DFT results

With PBEsol, we obtain for tetragonal LaRh$_2$Zn$_4$ [I4/mmm] (remark: without LO-TO splitting) a maximum zone-center phonon frequency (no LO-TO splitting) of 254 cm⁻¹.

With MACE-MPA-0 (machine-learned potential), we obtain for rhombohedral Ti$_3$Nb$_3$Ir$_2$ [R32] (remark: without LO-TO splitting) a maximum zone-center phonon frequency (no LO-TO splitting) of 287 cm⁻¹.

With r2SCAN, we obtain for tetragonal Mg$_2$AuGaSe$_4$ [I$\bar{4}$2m] (remark: without LO-TO splitting) a maximum zone-center phonon frequency (no LO-TO splitting) of 284 cm⁻¹.

With r2SCAN, we obtain for orthorhombic Rb$_2$TaNbO$_6$ [Imm2] (on the lattice of K2TaNbO6) (remark: without LO-TO splitting) a maximum zone-center phonon frequency (no LO-TO splitting) of 910 cm⁻¹.

Calculations on rhombohedral LaPtCu$_2$ [R3m] with HSEsol (remark: without LO-TO splitting) yield a maximum zone-center phonon frequency (no LO-TO splitting) of 220 cm⁻¹.

Calculations on orthorhombic Cd$_2$ZnS$_2$Se [Imm2] with PBEsol (remark: without LO-TO splitting) yield a maximum zone-center phonon frequency (no LO-TO splitting) of 306 cm⁻¹.

With rVV10, we obtain for monoclinic Sn$_4$S$_7$Se [Cm] (remark: without LO-TO splitting) a maximum zone-center phonon frequency (no LO-TO splitting) of 324 cm⁻¹.

Calculations on zinc-blende ZnSe [F$\bar{4}$3m] (at 0.5 GPa) with PBEsol (remark: without LO-TO splitting) yield a maximum zone-center phonon frequency (no LO-TO splitting) of 211 cm⁻¹. Experiment gives ZnSe (zinc blende, F-43m) at ambient pressure a highest zone-centre phonon of 205 cm⁻¹ (powder, 300 K, Raman scattering).

With HISS, we obtain for tetragonal YScIn$_2$N$_4$ [P4mm] (-1% biaxial strain in the (001) plane) (remark: without LO-TO splitting) a maximum zone-center phonon frequency (no LO-TO splitting) of 655 cm⁻¹.

With PBEsol, we obtain for A15 Ti$_3$Pd (remark: without LO-TO splitting) a maximum zone-center phonon frequency (no LO-TO splitting) of 293 cm⁻¹.

With PET-OMat-S (machine-learned potential), we obtain for Mg5CdZn4Sn2 [I4/mmm] (+2.4% biaxial strain in the (001) plane, other dimensions held) (remark: without LO-TO splitting) a maximum zone-center phonon frequency (no LO-TO splitting) of 209 cm⁻¹.

With r2SCAN, we obtain for Sc2InAlN4 [Cmmm] (remark: without LO-TO splitting) a maximum zone-center phonon frequency (no LO-TO splitting) of 677 cm⁻¹.

With MACE-MPA-0 (machine-learned potential), we obtain for orthorhombic V$_6$Mo$_3$Al$_2$Zn [Immm] (remark: without LO-TO splitting) a maximum zone-center phonon frequency (no LO-TO splitting) of 330 cm⁻¹.

Calculations on monoclinic Sr$_2$CrNbO$_6$ [C2/m] with PBEsol (remark: not the ground state; without LO-TO splitting) yield a maximum zone-center phonon frequency (no LO-TO splitting) of 804 cm⁻¹.

With r2SCAN, we obtain for monoclinic CaAuInGa [C2/m] (at 1.5 GPa) (remark: without LO-TO splitting) a maximum zone-center phonon frequency (no LO-TO splitting) of 209 cm⁻¹.

With MACE-MPA-0 (machine-learned potential), we obtain for tetragonal KS$_8$ [I4/mmm] (remark: without LO-TO splitting) a maximum zone-center phonon frequency (no LO-TO splitting) of 651 cm⁻¹.

Calculations on POFCl2 [P21/c] (at 4 GPa) with rVV10 (remark: without LO-TO splitting) yield a maximum zone-center phonon frequency (no LO-TO splitting) of 1262 cm⁻¹.

With PBEsol, we obtain for Sc2CH2 [P-3m1] (+1% biaxial strain in the (0001) plane) (remark: without LO-TO splitting) a maximum zone-center phonon frequency (no LO-TO splitting) of 1142 cm⁻¹.

With r2SCAN+D3(BJ), we obtain for orthorhombic SiS$_2$ [Ibam] (at 6 GPa) (remark: without LO-TO splitting) a maximum zone-center phonon frequency (no LO-TO splitting) of 652 cm⁻¹. When SiS2 (bulk chain structure of edge-sharing tetrahedra, Ibam) at ambient pressure is measured, the highest zone-centre phonon is 630 cm⁻¹ (Raman).

Calculations on tetragonal HfZrN$_2$O [I4mm] with LDA (remark: without LO-TO splitting) yield a maximum zone-center phonon frequency (no LO-TO splitting) of 814 cm⁻¹.

With PBEsol, we obtain for orthorhombic Ag$_5$Li [Pmmm] (remark: without LO-TO splitting) a maximum zone-center phonon frequency (no LO-TO splitting) of 322 cm⁻¹.

Calculations on tetragonal BaAu$_2$O$_4$ [I4$_1$/a] (+2.4% uniaxial strain along [001], other dimensions held) with PBEsol (remark: without LO-TO splitting) yield a maximum zone-center phonon frequency (no LO-TO splitting) of 596 cm⁻¹.

Calculations on NaLi2AcP2 [P-3m1] (-3% biaxial strain in the (0001) plane) with r2SCAN (remark: without LO-TO splitting) yield a maximum zone-center phonon frequency (no LO-TO splitting) of 409 cm⁻¹.

Calculations on PbZn4SSe4 [R3m] (on the lattice of CdZn4SSe4) with PBEsol (remark: without LO-TO splitting) yield a maximum zone-center phonon frequency (no LO-TO splitting) of 322 cm⁻¹.

With MACE-MPA-0 (machine-learned potential), we obtain for orthorhombic CoB [Pnma] (remark: without LO-TO splitting) a maximum zone-center phonon frequency (no LO-TO splitting) of 658 cm⁻¹.

With r2SCAN, we obtain for Tl2MnCl5Br [I4mm] (on the lattice of Cs2MnCl5Br) (remark: without LO-TO splitting) a maximum zone-center phonon frequency (no LO-TO splitting) of 329 cm⁻¹.

With PET-OMAD-S (machine-learned potential), we obtain for trigonal Ni$_2$In$_3$ [P$\bar{3}$m1] (-1% biaxial strain in the (11-20) plane) (remark: without LO-TO splitting) a maximum zone-center phonon frequency (no LO-TO splitting) of 229 cm⁻¹.

With vdW-DF-cx, we obtain for rhombohedral WS$_2$ (+2.25% shear strain between [11-20] and [0001]) (remark: without LO-TO splitting) a maximum zone-center phonon frequency (no LO-TO splitting) of 431 cm⁻¹. When unstrained WS2 (P63/mmc) is measured, the highest zone-centre phonon is 438.3 cm⁻¹ (powder, 300 K, infrared reflectance).

Calculations on tetragonal Ti$_3$CuZn$_2$ [P4/mmm] with PBEsol (remark: without LO-TO splitting) yield a maximum zone-center phonon frequency (no LO-TO splitting) of 245 cm⁻¹.

Calculations on ordered Ba$_{0.5}$Ca$_{0.5}$InAlTe$_{4}$ [P422, no. 89] with r2SCAN (remark: without LO-TO splitting) yield a maximum zone-center phonon frequency (no LO-TO splitting) of 323 cm⁻¹.

Calculations on hexagonal Li$_2$Sr$_2$PAs [P$\bar{6}$m2] with MACE-MPA-0 (machine-learned potential) (remark: without LO-TO splitting) yield a maximum zone-center phonon frequency (no LO-TO splitting) of 357 cm⁻¹.

With PBEsol, we obtain for orthorhombic Na$_2$Pd$_3$O$_4$ [Immm] (+2% uniaxial strain along [001]) (remark: without LO-TO splitting) a maximum zone-center phonon frequency (no LO-TO splitting) of 566 cm⁻¹.